Simulation summary

compound & symmetry & system & functional & result & lab value \\
\hline
Ag$_5$Pt$_3$ & Cmmm & - & SevenNet-l3i5 (machine-learned potential) & lowest optical-branch frequency at the BZ center (negative for an imaginary mode) 73.39 cm-1 & - \\
α-O & C2/m & +1% strain applied along the [010] axis & HSE06+D3 & largest O–ligand distance in the first coordination shell 1.209 Å; mean lateral strain ε$_{lat}$ -0.297 % & - \\
Ge$_4$H$_8$N$_2$S$_2$ & C2/c & - & DFT (LDA) & harmonic mean of the directional hole effective masses 2.294 m_e & - \\
Hf$_4$N$_6$NbTi & P3m1 & - & PET-OMat-S (machine-learned potential) & atomic volume 11.2 Å³/atom & - \\
GeSiY & P6$_3$/mmc & - & DFT (PBEsol) & atomic volume 19.8 Å³/atom & - \\
Fe2Co2Cu5Au3 & Cm & -1.5% biaxial strain in the (001) plane & optB88-vdW & magnetic moment per atom 0.73 Bohr magnetons per atom & - \\
Ba$_4$I$_2$PtS & P2/m & - & mBEEF & DOS within ~0.2 eV of E$_F$ 0.613 states/eV per atom & - \\
S$_3$Ta & Cmcm & - & rVV10 & atomic volume 19.0 Å³/atom & S3Ta (P21/m): volume = 18.56 Å³/atom (diffraction) \\